Calculated properties

HfIrCu (Cmcm)
functional: r2SCAN
remark: without LO-TO splitting
highest zone-center phonon: 232 cm-1

CsCl-type CoSi (Pm-3m, no. 221), +1% [001] uniaxial strain, lateral dimensions fixed
functional: r2SCAN
remark: without LO-TO splitting
highest zone-center phonon: 285 cm-1
measured: unstrained CoSi (B20 cubic, P213): highest zone-centre phonon 423.4 cm⁻¹ (single crystal, 40 K, inelastic neutron scattering)

Ba3SrGe2Se8 (Pm)
functional: r2SCAN
remark: without LO-TO splitting
highest zone-center phonon: 294 cm-1

L12 Fe<sub>3</sub>Ga, biaxially strained by +2% in the (001) plane
functional: LDA
remark: without LO-TO splitting
highest zone-center phonon: 314 cm-1